[LDA] ordered W₀.₇₅Mo₀.₂₅S₂ (P6̄m2), under biaxial strain of -4.5% in the (0001) plane, other dimensions fixed: calculated smallest direct gap = 1.755 eV; vs measured: W0.75Mo0.25S2 (alloy, P63/mmc): optical gap 1.9 eV (1 layer, reflectance contrast at room temperature)
[CHGNet 0.3.0 (machine-learned potential)] FeO₇Sr₃Te (I4mm): shear modulus (Hill average) = 41.60 GPa, Young's modulus (Hill average) = 108.1 GPa, elastic constant C11 = 194.2 GPa, elastic constant C12 = 58.02 GPa, elastic constant C13 = 61.23 GPa, elastic constant C33 = 99.79 GPa
[PBEsol] rock-salt CTi (remark: without LO-TO splitting): highest zone-center phonon frequency = 540 cm-1
[LAK] O₄TiV (I4̄m2), pressurized to 12 GPa: density of states within about 0.2 eV of the Fermi level = 0.407 states/eV per atom, spin polarisation near the Fermi level = 99.48 %, largest spin moment on one atom = 0.999 μB
[PBE] Pd₂Si (Fm3̄m), (001) plane strained biaxially by +1.5% (remark: without LO-TO splitting): highest zone-center phonon frequency = 303 cm-1
[vdW-DF-C09] Sc2PbSnO6 (P4/mmm): formation energy = -1.39 eV/atom
[r2SCAN+rVV10] Hf₃Se₂SnTe₆ (P3m1): density of states within about 0.4 eV of the Fermi level = 0.372 states/eV per atom
[WC] marcasite-type P₂Ru: mean electron effective mass = 0.66 m_e
[PBEsol] CdPb₆Se₇ (R3̄m) (remark: doubtful: the gap is so narrow that the bands may be inverted): mean electron effective mass = 0.11 m_e
[PBEsol] GaO₃Sc (R32): mean electron effective mass = 0.44 m_e
[WC] alpha-LiAlO2 (R-3m), +1% biaxial strain in the (0001) plane, other dimensions held: lowest optical phonon at the zone centre (negative if imaginary) = 244.2 cm⁻¹
[PBE0@PBE] ordered Ge₀.₅Si₀.₅O₂ (C2), (001) plane strained biaxially by +0.8%: calculated smallest direct gap = 7.072 eV
[r²SCAN] ThAu2 (P6/mmm), at 3 GPa: density of states within about 0.2 eV of the Fermi level = 0.551 states/eV per atom, mean Fermi velocity = 5.290 10⁵ m/s
[PBE] CCo₂SW₂ (Pmn2₁), ε_[010] = +1%, uniaxial: longest distance from Co to its first shell of neighbours = 2.086 Å, mean transverse strain = -0.804 %
[GLLB-SC] AgBr (Cmcm): calculated band gap = 1.01 eV; vs measured: AgBr (Fm-3m): band gap 2.81 eV (approximate)
[PBE] Ba2BiNbO6 (P4/mmm), at 6 GPa: density of states within about 0.2 eV of the Fermi level = 0.132 states/eV per atom
[GFN1-xTB (tight binding)] MoS₃Se₅W₃ (P3m1), ε_[112̄0] = -1%, uniaxial: volume = 18.1 Å³/atom
[SevenNet-0 (machine-learned potential)] Ge₂NiRu (P2₁): lowest optical phonon at the zone centre (negative if imaginary) = 72.71 cm⁻¹
[PBE] EuGe₂Pd₂ (P4/nmm), pressurized to 8 GPa: change in volume = -6.899 %
[GLLB-SC] AsNb₂O₁₀Ta (Pm): mean electron effective mass = 1.23 m_e
[PBE] Pt₂SSe₅Sn, 2D slab, uniaxial strain εyy = +0.5%, y in-plane and ⊥ shortest lattice vector: transverse strain in the plane = -0.103 %
[LDA] CNb (P6̄m2): density of states within about 0.2 eV of the Fermi level = 0.784 states/eV per atom, mean Fermi velocity = 3.813 10⁵ m/s
[PBEsol] Ag₃Cu₃Sn₂ (Pm), sheared by +3% between the [010] and [100] axes: mean distance to the nearest neighbour = 2.727 Å, shortest distance from Ag to its first shell of neighbours = 2.693 Å, longest distance from Ag to its first shell of neighbours = 3.127 Å
[PBE] CSi₂Sn₃ (I4̄m2): lowest optical phonon at the zone centre (negative if imaginary) = 63.21 cm⁻¹